DFT results

NbNi2Mg in No. 123 was studied in SevenNet-0 (machine-learned potential), where its atomic volume equals 14.9 Å³/atom.

BaSr2As2 in P-3m1 was studied in MACE-MPA-0 (machine-learned potential), where its atomic volume equals 36.2 Å³/atom.

Within AM05, NbVN2 in Pmm2 (2 + 2 superlattice) is found to have an atomic volume of 9.5 Å³/atom.

ZrAgZn2 in No. 216 was studied in PBEsol+SOC, where its atomic volume equals 16.5 Å³/atom.

Within PBEsol, LaCuAl3 in No. 42 is found to have an atomic volume of 19.2 Å³/atom.

SnPbTe2 in No. 166 was studied in PET-OMat-S (machine-learned potential), where its atomic volume equals 34.2 Å³/atom.

When TeO2 (P41212) is measured, the volume is 14.70 Å³/atom (diffraction). TeO2 in No. 43 was studied in r2SCAN, where its atomic volume equals 16.0 Å³/atom.

Sn3Si2C3 in Fmm2 was studied in HISS, where its atomic volume equals 17.2 Å³/atom.

In4GaN5 in No. 71 was studied in r2SCAN, where its atomic volume equals 12.0 Å³/atom.

Within r2SCAN, Mg4ZnCd3Hg4 in No. 215 is found to have an atomic volume of 23.5 Å³/atom.

TiVW2 in P4/mmm was studied in r2SCAN, where its atomic volume equals 15.2 Å³/atom.

Within mBEEF, Zr6InAl in No. 200 is found to have an atomic volume of 21.6 Å³/atom.

changchengite (IrBiS) was studied in HSE06, where its atomic volume equals 19.3 Å³/atom.

AgCuAl in No. 107 was studied in PBEsol, where its atomic volume equals 14.1 Å³/atom.

Within HSE06, Ga3AlP2Sb2 in No. 156 is found to have an atomic volume of 24.6 Å³/atom.

Cs3TlF4 in No. 160 (-2% biaxial strain in the (0001) plane) was studied in r2SCAN, where its atomic volume equals 25.9 Å³/atom.

Ga4TeS3 in No. 156 (-1.5% biaxial strain in the (0001) plane) was studied in r2SCAN+rVV10, where its atomic volume equals 23.2 Å³/atom.

Within PET-OMat-S (machine-learned potential), NiIr3Co4 in No. 21 is found to have an atomic volume of 12.2 Å³/atom.

Within MACE-MPA-0 (machine-learned potential), Pb5SSe4 in No. 139 is found to have an atomic volume of 29.7 Å³/atom.

Ba2AuAs in No. 225 was studied in PBEsol, where its atomic volume equals 30.4 Å³/atom.

Within HSE06, NaAgYInI6 in No. 146 (+1% biaxial strain in the (0001) plane) is found to have an atomic volume of 41.0 Å³/atom.

Within r2SCAN+rVV10, PdNiF6 in No. 148 is found to have an atomic volume of 11.3 Å³/atom.

La2FeZnO6 in No. 148 (at 20 GPa) was studied in HSE06, where its atomic volume equals 10.6 Å³/atom.

Mg2CoPtSb2 in No. 115 was studied in r2SCAN-L, where its atomic volume equals 19.5 Å³/atom.

MgMoSe4 in No. 13 was studied in TM, where its atomic volume equals 23.0 Å³/atom.

Ni2SnO4 in Fd-3m was studied in rigid-ion Morse (force field) (remark: not the ground state), where its atomic volume equals 11.3 Å³/atom.

Within MACE-MPA-0 (machine-learned potential), InAuI2 in C2/m (+1% uniaxial strain along [100]) is found to have an atomic volume of 42.2 Å³/atom.

Sn2TiS3Se3 in No. 156 (at 2 GPa) was studied in sX-LDA, where its atomic volume equals 21.4 Å³/atom.

Within MACE-MPA-0 (machine-learned potential), Mo3WO12 in No. 75 is found to have an atomic volume of 14.5 Å³/atom.

Experimentally, BaAgBi (P63/mmc) has a volume of 32.17 Å³/atom (293 K, diffraction). Within LDA, BaAgBi in No. 187 is found to have an atomic volume of 31.4 Å³/atom.

Experimentally, InN (P63mc) has a volume of 15.39 Å³/atom (diffraction). Within optB88-vdW, rock-salt InN in Fm-3m is found to have an atomic volume of 13.3 Å³/atom.

Within r2SCAN, Zr2O in No. 164 is found to have an atomic volume of 16.1 Å³/atom.